## ordered Sn<sub>0.5</sub>Si<sub>0.5</sub>N (Ima2, orthorhombic), at 5 gigapascals
B1WC results
calculated band gap E<sub>g</sub>: 1.13 eV

## C8H18N2O4 (C2/m), at 1 GPa
rVV10 results
calculated band gap E<sub>g</sub>: 4.72 eV

## Fe2NiB (I-4)
DFT-HSE06 results
calculated band gap E<sub>g</sub>: 0.00 eV

## Pt<sub>2</sub>S<sub>10</sub>Sn<sub>3</sub> (P-3m1, trigonal)
DFT-r2SCAN results
calculated band gap E<sub>g</sub>: 0.65 eV

## PtSe<sub>6</sub>SnZr (P312, trigonal), using the HfZrSnSe<sub>6</sub> cell parameters
PBEsol0 results
calculated band gap E<sub>g</sub>: 1.64 eV

## ordered Hg<sub>0.4</sub>Mg<sub>0.6</sub>Te (R3m, rhombohedral)
DFT-HSE06 results
calculated band gap E<sub>g</sub>: 1.21 eV

## C<sub>16</sub>H<sub>12</sub>N<sub>8</sub>S<sub>2</sub> (P-1, triclinic)
DFT (LDA) results
calculated band gap E<sub>g</sub>: 1.90 eV

## As<sub>2</sub>F<sub>12</sub>Zn (P-1, triclinic)
M06-SX results
calculated band gap E<sub>g</sub>: 7.65 eV

## monoclinic copper germanium sulfide (Cc, monoclinic), applied [001]–[010] shear of +3.38%
vdW-DF-cx results
calculated band gap E<sub>g</sub>: 0.39 eV
experiment: unstrained Cu2GeS3 (Cc): band gap = 1.59 eV (exciton photoluminescence)

## Ba<sub>3</sub>Ni<sub>4</sub>O<sub>8</sub>Sr (Imm2, orthorhombic), uniaxial strain ε = +1% along [001]
DFT-HSE06 results
calculated band gap E<sub>g</sub>: 2.88 eV

## WC-type ruthenium monoboride, at 4.5 gigapascals
DFT-r2SCAN results
calculated band gap E<sub>g</sub>: 0.00 eV

## As<sub>2</sub>CsMg<sub>4</sub>Sb (P4/mmm, tetragonal), under biaxial strain of +1% in the (100) plane
DFT-HSE06 results
calculated band gap E<sub>g</sub>: 1.57 eV

## ScAl6BP8 (P3m1)
DFT-HSE06 results
calculated band gap E<sub>g</sub>: 1.49 eV

## TaSe2 (P-6m2)
DFT (LDA) results
calculated band gap E<sub>g</sub>: 0.00 eV
experiment: TaSe2 (P63/mmc): band gap = 0 eV (a metal, no gap)

## Au<sub>4</sub>Hf<sub>2</sub>SSe<sub>5</sub> (Pm, monoclinic)
DFT-PBEsol results
calculated band gap E<sub>g</sub>: 0.00 eV

## ScNiGa (P-62m)
DFT-r2SCAN results
calculated band gap E<sub>g</sub>: 0.00 eV

## GaYZn<sub>2</sub> (Cmcm, orthorhombic)
DFT-PBEsol results
calculated band gap E<sub>g</sub>: 0.00 eV

## InBr (Cmcm), -1.5% biaxial strain in the (010) plane
AM05 results
calculated band gap E<sub>g</sub>: 0.80 eV
experiment: InBr (Cmcm): band gap = 2.13 eV (an indirect exciton gap, at 2 K, by wavelength-modulated absorption, on a single crystal)

## Ba2SrCaSe3S (P1)
optB88-vdW results
calculated band gap E<sub>g</sub>: 1.91 eV

## MnScSe<sub>3</sub> (Pnma, orthorhombic)
DFT-HSE06 results
calculated band gap E<sub>g</sub>: 0.00 eV

## MoN<sub>3</sub>WZr (Imm2, orthorhombic)
AM05 results
calculated band gap E<sub>g</sub>: 0.00 eV

## As<sub>4</sub>MgMo<sub>2</sub>Zn (P-3m1, trigonal)
DFT-HSE06 results
calculated band gap E<sub>g</sub>: 0.00 eV

## ordered Fe<sub>3</sub>Ga<sub>0.5</sub>Al<sub>0.5</sub> (P4/mmm, tetragonal)
DFT-HSE06 results
remark: doubtful: it relaxed to a cell whose proportions differ from the given one's by over 8%
calculated band gap E<sub>g</sub>: 0.00 eV

## Al<sub>2</sub>TaZn (I4/mmm, tetragonal)
HSE12s results
calculated band gap E<sub>g</sub>: 0.00 eV

## Cu<sub>2</sub>In<sub>2</sub>SSe<sub>3</sub> (P1, triclinic)
TASK results
calculated band gap E<sub>g</sub>: 0.55 eV
experiment: CuInS0.5Se1.5 (alloy, I-42d): band gap = 1.0 eV (film, spray pyrolysis)

## OP<sub>2</sub>STa<sub>2</sub> (P-1, triclinic)
DFT-HSE06 results
calculated band gap E<sub>g</sub>: 0.00 eV

## H<sub>6</sub>Rb<sub>3</sub>Rh (Fm-3m, cubic), at 6 gigapascals
TPSS results
calculated band gap E<sub>g</sub>: 3.65 eV

## O<sub>5</sub>Os<sub>4</sub> (Cmcm, orthorhombic), using the Fe<sub>4</sub>O<sub>5</sub> cell parameters
HSE12s results
calculated band gap E<sub>g</sub>: 0.00 eV

## Co<sub>2</sub>PtW (I4/mmm, tetragonal), at 5 gigapascals
DFT (LDA) results
calculated band gap E<sub>g</sub>: 0.00 eV

## Ga<sub>2</sub>MgN<sub>4</sub>Sn (Pmm2, orthorhombic)
GLLB-SC results
calculated band gap E<sub>g</sub>: 1.71 eV

## YNbS4 (C2/c)
PBE0 results
calculated band gap E<sub>g</sub>: 1.65 eV

## Al<sub>3</sub>O<sub>14</sub>Si<sub>2</sub>Sr<sub>3</sub>V (P321, trigonal)
DFT-PBEsol results
calculated band gap E<sub>g</sub>: 2.02 eV